DFT results

DFT-PBEsol gives rock-salt ZrC [Fm-3m] (+0.8% biaxial strain in the (110) plane) an average volume per atom of 13 Å³/atom. Measurements on unstrained ZrC (Fm-3m) find a volume of 12.98 Å³/atom (298 K, diffraction).